First-principles data

Calculations on the PbSnSSe(11-20) surface (space group #160) (8.5 Å slab) with optB88-vdW (remark: doubtful: it includes the strain energy of another functional's geometry) yield a surface energy γ of 0.4 J/m². With DFT-PBE, we obtain for a neutral vacant Pt site (site 2 of 4) in Pt4S3Se5 (space group #156) (supercell of 36 atoms) (remark: doubtful: the average over energy may be far from the value at the Fermi level itself, and can even change the other way) an average DOS within approximately ±0.4 eV of the Fermi level of 0.314 states/eV per atom. With PBE+D3(BJ), we obtain for Al2TeSe (space group #160) a calculated direct band gap of 1.266 eV. With LAK, we obtain for In incorporated on the Mg sublattice in Mg2GaAl3O8 (space group #12) (site fraction 1/4) (remark: doubtful: it includes the strain energy of another functional's geometry) an energy of substitution of 6.5 eV. Calculations on the PbSnSTe(11-20) surface (space group #160) (6.6 Å slab) with HSE06@PBE yield an ionization energy of 4.7 eV. In the lab, PtSi (Pnma) shows a work function of 5.4 eV (300 K). With DFT-PBEsol, we obtain for the (010) surface of orthorhombic PtSi (space group Pnma) (7.2 Å film) a work function φ of 4.9 eV. As measured, MnBi (P63/mmc) has a volume of 24.50 Å³/atom (diffraction). With MACE-MPA-0 (machine-learned potential), we obtain for MnBi (space group P63/mmc) a volume per atom of 23 Å³ per atom. Calculations on a 2D sheet of BiSbBr6 (space group #146) (number of layers: 2) with PBE0@PBE yield an ionization energy of 7.6 eV. With DFT-PBE, we obtain for the HfIn(010) surface (space group #62) (8.2 Å slab) an average DOS within approximately ±0.2 eV of the Fermi level of 1.039 states/eV per atom. With DFT-r2SCAN, we obtain for the (001) surface of GeSi3 (space group C2/m) (20.0 Å film, hydrogen-capped) (remark: doubtful: it includes the strain energy of another functional's geometry) a surface energy referenced to the bulk and molecular H2 of 0.514 J/m². With vdW-DF-cx, we obtain for a neutral vacant O site (next to 3 Al and 1 Ga) in CuGaAl4O8 (space group #216) (28-atom supercell, elemental reference states) (remark: doubtful: it includes the strain energy of another functional's geometry) a ΔEf of 5.6 eV. With PBE+D3(BJ), we obtain for a 2D sheet of PbSn3O4 (space group #25) (number of layers: 2) (remark: doubtful) an ionization energy of 4.9 eV. Calculations on neutral interstitial Zn in MgZnSe2 (space group #156) (36-atom supercell, elemental reference states) with MACE-MPA-0 (machine-learned potential) yield a ΔEf of 1.7 eV. Calculations on Cd incorporated on the Sb sublattice in Hf6NiSb2 (space group #157) (site fraction 1/6) with DFT-PBE yield an average DOS within approximately ±0.4 eV of the Fermi level of 0.735 states/eV per atom. With HSE06@PBE, we obtain for SrCaHf2O4F4 (space group #6) a calculated bandgap energy of 6.4 eV. Calculations on the (100) surface of LiLaVO4 (space group P4/nmm) (7.6 Å film) with DFT-r2SCAN (remark: doubtful: differences from other cells or methods may come from unequal k-meshes, smearings or other settings) yield a spin polarisation in the vicinity of the Fermi level of 100 %. Calculations on WMo3S8 (space group Pmm2) with PW91 yield a hole conductivity effective mass (directional harmonic mean) of 0.763 m₀. Calculations on the anti-CdCl2-type cesium oxide(11-20) surface (18.6 Å slab) with BLYP yield an ionization energy of 1.1 eV. Calculations on S incorporated on the N sublattice (site 3 of 4) in Sc5InN6 (space group #65) (site fraction 1/12) with DFT-PBEsol (remark: doubtful) yield an energy of substitution of 1.2 eV. Measurements on CaSn (Cmcm) find a = 4.81, b = 11.54, c = 4.35 Å (base-centered orthorhombic Cmcm, single crystal, single-crystal X-ray diffraction, on the paper's own axes). With DFT-PBEsol, we obtain for CaSn (space group #63) a unit cell dimension a of 4.739 angstrom, a unit-cell parameter b of 11.45 angstrom, a c of 4.330 angstrom, a ρ of 4.488 g/cm³, a nearest-neighbor distance averaged over all atoms of 3.063 angstrom and a closest atom–atom distance of 2.912 angstrom. With DFT-PBE, we obtain for the wurtzite tin carbide(11-20) surface (d_slab = 10.7 Å, hydrogen termination) an electron affinity of 2.6 eV. In experiments on unstrained Cu2ZnGeTe4 (I-42m), a = 5.954 Å (reported as stannite, Cu/Zn disorder likely, X-ray diffraction). With DFT-PBEsol, we obtain for Cu2ZnGeTe4 (space group #121) (ε_biaxial = -0.5%, strain plane (001) in the ordered-cell basis) a unit cell dimension a of 5.957 angstrom and a c of 11.95 angstrom. Calculations on B1 hafnium nitride with DFT (LDA) yield an average DOS within approximately ±0.2 eV of the Fermi level of 0.311 states/eV per atom and a mean Fermi velocity ⟨vF⟩ of 10.74 10⁵ m/s. With DFT-PBE, we obtain for neutral antisite Hg on the S sublattice (next to 4 Zn) in HgZn2S3 (space group #186) (supercell of 36 atoms) (remark: doubtful) a cell spin magnetic moment of 0.122 Bohr magnetons and a maximum site-projected spin moment of 0.009 Bohr magnetons.